LiCdBO3 (P-1): theory against experiment

Volume: calculated: GGA-PBEsol 10.95 Å³/atom; r2SCAN+rVV10 10.79 Å³/atom; SevenNet-0 (machine-learned potential) 11.59 Å³/atom; HSE06 hybrid DFT 11.08 Å³/atom; r2SCANh 10.87 Å³/atom; rev-vdW-DF2 11.11 Å³/atom; r2SCAN meta-GGA 10.95 Å³/atom; r2SCAN+D4 10.83 Å³/atom; PET-OMAD-S (machine-learned potential) 10.98 Å³/atom; MACE-MPA-0+D3(BJ) (machine-learned potential) 11.25 Å³/atom; GGA-PBE 11.49 Å³/atom; HSE06+D3 10.67 Å³/atom | experiment: 10.99 Å³/atom (diffraction)
Density: calculated: r2SCANh 4.53 g/cm³; HSE06+D3 4.62 g/cm³; r2SCAN meta-GGA 4.5 g/cm³; GGA-PBE 4.29 g/cm³; rev-vdW-DF2 4.44 g/cm³; HSE06 hybrid DFT 4.448 g/cm³; r2SCAN+rVV10 4.57 g/cm³ | experiment: 4.5 g/cm³ (α, triclinic)